DFT results

crystal & space group & system & observed & method & remark & mean atomic volume [Å³ per atom] \\
\hline
A15 triniobium aluminide & - & [110] axis strained uniaxially by +1% & - & PET-OMat-S (machine-learned potential) & - & 17.8 \\
TiCl4 & P2/c & -1.6% biaxial strain in the (001) plane & unstrained TiCl4 (P21/c): volume 29.62 Å³/atom (150 K, diffraction) & PBE+D3(BJ) & - & 24.3 \\
Ga₂Al₂B₃As₇ & I4̄m2, no. 119 & - & - & PBEsol & - & 18.6 \\
Hf₂Si₃Ge₅ & I4̄m2, no. 119 & - & - & PET-MAD-S 1.6 (machine-learned potential) & - & 24.2 \\
Pb₂GaBiO₆ & P4/mmm, no. 123 & - & - & PET-OMat-S (machine-learned potential) & - & 14.1 \\
Au2Cu2In3Sn & Pmm2 & +1% biaxial strain in the (010) plane & - & PBE & - & 20.5 \\
ZrAl2 & Fd-3m & - & - & PET-MAD-S 1.6 (machine-learned potential) & - & 17.4 \\
YSc₅N₆ & Pmmm, no. 47 & -0.8% equibiaxial strain in (001) & - & PET-MAD-S 1.6 (machine-learned potential) & - & 11.7 \\
Mg₅ZnO₆ & C2/m, no. 12 & -0.75% equibiaxial strain in (010) & - & PBE & - & 9.6 \\
WMoS2Te2 & P-6m2 & -0.8% biaxial strain in the (0001) plane & - & r²SCAN+rVV10 & - & 21.3 \\
In₄Ga₃AlN₈ & P4̄, no. 81 & +2% equibiaxial strain in (001) & - & PBEsol & - & 13.3 \\
Hf₂CoPtSi₄ & Pm, no. 6 & +4.5% equibiaxial strain in (001) & - & LDA & - & 15.7 \\
RuPtPd₄Si₆ & I4̄2m, no. 121 & - & - & PBEsol & - & 15.6 \\
ZnTe & F-43m & - & volume 28.22 Å³/atom (diffraction) & WC & - & 27.8 \\
Zr2GeSiO8 & I-4 & -1.5% biaxial strain in the (110) plane & - & PET-OMat-S (machine-learned potential) & - & 10.2 \\
W₂SSe₃ & P3m1, no. 156 & - & - & PET-MAD-S 1.6+D3(BJ) (machine-learned potential) & - & 20.0 \\
CoPd & C2/m, no. 12 & -0.5% equibiaxial strain in (100) & - & PET-OMat-S (machine-learned potential) & - & 13.3 \\
Sc₂Ge₂Te₅ & P3̄m1, no. 164 & -3% equibiaxial strain in (0001) & - & rVV10 & - & 28.6 \\
BaSrMgReO6 & F-43m & +1.5% uniaxial strain along [001] & - & PET-OMat-S (machine-learned potential) & - & 13.3 \\
Ti₂Pd₃ & Cmcm, no. 63 & - & volume 15.33 Å³/atom (diffraction) & SevenNet-l3i5 (machine-learned potential) & - & 15.8 \\
CuIn4 & I4/mmm & - & - & PBEsol & - & 22.0 \\
ZrTiCo₂Si₄ & Pm, no. 6 & - & - & r2SCAN & - & 13.4 \\
zirconium silicate & Fmmm, no. 69 & - & ZrSiO4 (I41/amd): volume 10.94 Å³/atom (diffraction) & PBE & - & 24.2 \\
NiMn₂Se₄ & Fd3̄m, no. 227 & [001] axis strained uniaxially by +1.5% & - & PBE & doubtful & 19.5 \\